## Hf2TaMoC4 [I4/mmm]
r²SCAN results
volume: 12 Å³/atom

## ordered Sn0.75Ge0.25O2 [R-3]
optB88-vdW results
volume: 11 Å³/atom

## Al2AsGa3Sb4 [Imm2], +1.5% uniaxial strain along [010]
PET-OMat-S (machine-learned potential) results
energy relative to the unstrained structure: 1.498 meV per atom
uniaxial stress σ (positive in tension): 1.108 GPa

## wurtzite GaP, -0.75% biaxial strain in the (10-10) plane
r²SCAN results
unit cell dimension c: 6.289 angstrom
density: 4.174 g/cm^3
average nearest-neighbor distance: 2.349 angstrom
minimum first-shell distance around Ga: 2.349 angstrom
longest Ga–neighbour distance in the first coordination sphere: 2.355 angstrom
out-of-plane strain normal to (10-10): 0.393 %
expt.: GaP (P63mc): a = 3.842, c = 6.335 Å (nanostructure, synchrotron X-ray diffraction); unstrained GaP (F-43m): density 4.13 g/cm³ (theoretical density)

## Ca2V2O7 [P-1], +2% biaxial strain in the (001) plane
r²SCAN results
lowest optical-branch frequency at the BZ center (negative for an imaginary mode): 61.69 cm-1
one-third of the trace of the high-frequency dielectric tensor: 3.728
n_∞ (orientational average): 1.931

## BN4PSi [R3]
r²SCAN results
remark: without LO-TO splitting
top zone-centre optical mode: 1392 cm-1

## AgCaLaMg [P4mm]
HSE results
calculated E_gap: 0.0 eV

## AgZr3 [I4/mmm], on the lattice of MgZr3
HSE results
density of states within about 0.2 eV of the Fermi energy: 1.010 states/eV per atom
average v_F: 2.971 10⁵ m/s

## Cr2IrAu5 [I4/mmm]
PET-OMat-S (machine-learned potential) results
remark: without LO-TO splitting
top zone-centre optical mode: 197 cm-1

## Ag2Br4Fe [Cmmm]
LDA results
calculated E_gap: 0.0 eV

## AlAsSeSi [P3m1]
PET-MAD-S 1.6+D3(BJ) (machine-learned potential) results
K_0: 36 GPa

## CdGeMgRh2 [Cm]
HSE12s results
calculated E_gap: 0.0 eV